AuPt (P4/mmm, tetragonal); AM05; density of states within about 0.2 eV of the Fermi level: 0.823 states/eV per atom; mean Fermi velocity: 5.051 10⁵ m/s
SnSi5Ge6 (P31m), P substituting for Ge (site 3 of 3), 1 in 18; vdW-DF-cx (remark: doubtful: it includes the strain energy of another functional's geometry); substitution energy: 0.26 eV
Al2PAs (Pm), Se substituting for As (site 2 of 3), 1 in 6; GGA-PBE; lattice constant a: 6.877 Å; lattice constant b: 3.970 Å; lattice constant c: 9.703 Å; mean distance from the doped site to its 4 nearest neighbours: 2.555 Å; change in volume per atom: -0.357 %
ordered ZrMo0.5W0.5Te8 (I422, tetragonal); SCAN; density of states within about 0.4 eV of the Fermi level: 0.301 states/eV per atom
NiAs-type CrSb; SevenNet-l3i5 (machine-learned potential); energy of formation: 0.05 eV/atom; vs lab value: formation enthalpy = -5.999 kJ/mol (powder, 298 K, high-temperature direct synthesis calorimetry)
ordered Sc0.25In0.25Ga0.5N (P1, triclinic); GGA-PBEsol; volume: 13.0 Å³/atom
CaF2 (Fm-3m, cubic), O-for-F substitution (OF), 1 in 16; GGA-PBEsol (remark: doubtful); largest spin moment on one atom: 0.792 μB
FeCoNi(010) surface (Imm2, orthorhombic), 5.3 Å film; GGA-PBEsol; net moment: 1.73 μB/atom